Simulation summary

beta-cristobalite SiO2 (space group Fd-3m), at 1.5 gigapascals by rigid-ion Morse (force field) -> V/N 16.8 Å³/atom; vs expt.: SiO2 (Fd-3m) at ambient pressure: volume 15.04 Å³/atom (diffraction)
rhombohedral ZrPd4AuZn2 (space group R-3m), at 2.5 gigapascals by DFT (r2SCAN) -> V/N 15.5 Å³/atom
tetragonal PrAg2Si2 (space group I4/mmm) by PET-OMat-S (machine-learned potential) -> V/N 19.5 Å³/atom; vs expt.: volume 19.15 Å³/atom (diffraction)
rhombohedral PbSnS2 (space group R-3m) by DFT (PBE) -> V/N 26.0 Å³/atom
In2GaP3 (space group P3m1) by DFT (PBEsol) -> V/N 23.6 Å³/atom
Pb2HfSnO6 (space group P4/mmm) by DFT (PBE) -> V/N 14.2 Å³/atom
monoclinic Cd6Se5Te (space group Cm), (010) in-plane biaxial strain of +2.25% by Stillinger-Weber (force field) -> V/N 29.5 Å³/atom
monoclinic Zn3STe2 (space group Cm) by Stillinger-Weber (force field) -> V/N 25.5 Å³/atom
tetragonal PbCaNb2O6 (space group P4/mmm) by DFT (PBEsol) -> V/N 12.9 Å³/atom
trigonal W3MoS3Se5 (space group P3m1) by GFN1-xTB (tight binding) -> V/N 18.3 Å³/atom
1T-LiTiS2 by DFT (PBEsol) -> V/N 15.4 Å³/atom; vs expt.: volume 16.03 Å³/atom (diffraction)
rock-salt SnS by DFT (PBEsol) -> V/N 23.7 Å³/atom; vs expt.: volume 24.39 Å³/atom (diffraction)
zinc-blende ZnSe (space group F-43m), -1.5% biaxial strain in the (001) plane by Stillinger-Weber (force field) -> V/N 22.4 Å³/atom; vs expt.: unstrained ZnSe (F-43m): volume 22.55 Å³/atom (diffraction)
tetragonal Sn2InTaO6 (space group P4/mmm) by DFT-LDA -> V/N 13.3 Å³/atom
cubic Pb3CdTaP4 (space group P-43m), at 8 gigapascals by DFT (PBEsol) -> V/N 24.6 Å³/atom
cubic K2NaAsCl6 (space group Fm-3m) by DFT (r2SCAN) -> V/N 27.3 Å³/atom
monoclinic ordered Hf0.25Ti0.75Si (space group Pm) by PET-MAD-S 1.6 (machine-learned potential) -> V/N 15.4 Å³/atom
rhombohedral ordered In0.5Al0.5Sb (space group R-3m) by DFT-LDA -> V/N 25.1 Å³/atom
tetragonal Ca2BiTaO6 (space group I4/m), at 5 gigapascals by DFT-LDA -> V/N 13.2 Å³/atom
ε-Hf3N2, +2% uniaxial deformation along [0001] by MACE-MPA-0 (machine-learned potential) -> V/N 14.0 Å³/atom
tetragonal ordered Hf0.25Ti0.75O2 (space group I4/mmm) by MACE-MPA-0 (machine-learned potential) -> V/N 9.8 Å³/atom
W3Mo5 (space group Cmm2), +1.2% uniaxial strain along [100] by DFT (PBEsol) -> V/N 15.6 Å³/atom
rhombohedral InAlO3 (space group R3m), (11-20) in-plane biaxial strain of -2% by DFT (PBEsol) -> V/N 10.7 Å³/atom
tetragonal RuCoSi2 (space group P4/mmm), (001) in-plane biaxial strain of +3% by SevenNet-l3i5 (machine-learned potential) -> V/N 12.2 Å³/atom
orthorhombic ordered Ge0.75Si0.25O2 (space group Immm), -2.4% uniaxial deformation along [100] by DFT (PBE) -> V/N 9.3 Å³/atom
trigonal SnGeSi2O8 (space group P3), (0001) in-plane biaxial strain of +1.6% by MACE-MPA-0 (machine-learned potential) -> V/N 18.9 Å³/atom
hexagonal Ta5MoN6 (space group P-6m2), (0001) in-plane biaxial strain of +2.4% by DFT (PBEsol) -> V/N 11.0 Å³/atom
Zr2AlC MAX phase, +1% uniaxial deformation along [0001] by DFT (PBEsol) -> V/N 17.1 Å³/atom
Zn2GaAl3O8 (space group Cm), -3% biaxial strain in the (010) plane by MACE-MPA-0 (machine-learned potential) -> V/N 10.1 Å³/atom
trigonal In2NP (space group P3m1) by CHGNet 0.3.0 (machine-learned potential) -> V/N 20.7 Å³/atom
monoclinic AgIn4AuSn4 (space group C2), (010) in-plane biaxial strain of +0.8% by DFT (PBEsol) -> V/N 24.7 Å³/atom
HfZrO4 (space group P-4m2), at 9 GPa by PET-OMat-S (machine-learned potential) -> V/N 10.9 Å³/atom